Computed values

| compound | space group | case | experiment | method | remark | atomic volume [Å³ per atom] |
|---|---|---|---|---|---|---|
| tetragonal Y2Zr2GeSi | P4mm | - | - | r²SCAN | - | 23.0 |
| tetragonal dimanganese antimonide (Mn2Sb) | P4/nmm | - | volume 18.17 Å³/atom (diffraction) | PET-OMat-S (machine-learned potential) | not the ground state | 16.8 |
| cubic TaAlW2 | Fm-3m | - | - | r²SCAN | - | 16.1 |
| monoclinic TaCoRh | C2/m | - | - | HSE | - | 13.6 |
| Nb2GaC MAX phase | P63/mmc | - | - | HSE12 | - | 14.2 |
| Sn3S4Se2 | Cm | - | - | rVV10 | - | 24.8 |
| monoclinic Ca2HfZrSbP3 | Pm | under biaxial strain of +0.5% in the (001) plane | - | GGA-PBEsol | - | 22.0 |
| hexagonal Te2Se | P63mc | - | - | r2SCAN+D3(BJ) | - | 30.4 |
| MnCu4In | F-43m | +2% uniaxial strain along [110] | - | GGA-PBEsol | - | 13.5 |
| monoclinic Zn5Se3STe | Cm | - | - | r²SCAN | - | 23.1 |
| trigonal PdAgCu | P3m1 | - | - | GGA-PBEsol | - | 14.2 |
| tetragonal TaNbPd2 | P4mm | - | - | PET-MAD-S 1.6 (machine-learned potential) | - | 16.5 |